{"formula": "TiW₂NbSi₄", "sg": "Pmm2", "case": "-1% [010] uniaxial strain", "xc": "DFT-PBEsol", "theoretical E_g [eV]": 0.00}
{"formula": "H₁₂CuSnN₂O₆", "sg": "P1̄", "xc": "r2SCAN+D3(BJ)", "maximum local spin moment [μB]": 0.645}
{"formula": "ordered Ga₀.₂₅Al₀.₇₅P₀.₇₅As₀.₂₅", "sg": "R3m", "xc": "MACE-MPA-0+D3(BJ) (machine-learned potential)", "cell volume per atom [Å^3/atom]": 20.8}
{"formula": "Rb2CdSe2O6", "sg": "R-3m", "xc": "MACE-MPA-0 (machine-learned potential)", "cell volume per atom [Å^3/atom]": 18.2, "experiment": "volume 17.07 Å³/atom (298 K, diffraction)"}
{"formula": "GaAl", "sg": "R-3m", "case": "+1.5% biaxial strain in the (10-10) plane", "xc": "DFT-PBEsol", "remark": "doubtful", "E(ε) − E(0) [meV/atom]": 1.099}
{"formula": "YBiSbO₄Br", "sg": "I4/mmm", "case": "-0.75% equibiaxial strain in (001)", "xc": "PET-OMat-S (machine-learned potential)", "E(ε) − E(0) [meV/atom]": 1.378, "mean in-plane stress σ_∥ (positive = tensile) [GPa]": -1.718}
{"formula": "In4SbAs3", "sg": "P3m1", "case": "+1.6% biaxial strain in the (0001) plane", "xc": "DFT-PBE", "cell volume per atom [Å^3/atom]": 32.4}
{"formula": "ordered Mg₀.₅Cd₀.₅Al₂O₄", "sg": "F4̄3m", "xc": "DFT-PBEsol", "remark": "without LO-TO splitting", "highest-frequency Γ mode without LO–TO splitting [cm⁻¹]": 809}
{"formula": "h-scandium nitride", "sg": "P6₃/mmc", "case": "starting from the wurtzite structure", "xc": "DFT-PBEsol", "theoretical smallest valence-to-conduction band gap at the same k-point [eV]": 1.056, "experiment": "ScN (rock-salt, Fm-3m): smallest direct gap 2.1 eV"}
{"formula": "B20 chromium monosilicide", "case": "+2% equibiaxial strain in (001)", "xc": "DFT-r2SCAN", "cell volume per atom [Å^3/atom]": 12.2, "experiment": "unstrained CrSi (P213): volume 12.33 Å³/atom (diffraction)"}
{"formula": "ordered Si₀.₅Ge₀.₅", "sg": "R3̄m", "xc": "DFT-PBE", "theoretical smallest valence-to-conduction band gap at the same k-point [eV]": 0.499}
{"formula": "1T-NiTe2", "sg": "P-3m1", "xc": "optB88-vdW", "cell volume per atom [Å^3/atom]": 23.6, "experiment": "volume 22.94 Å³/atom (diffraction)"}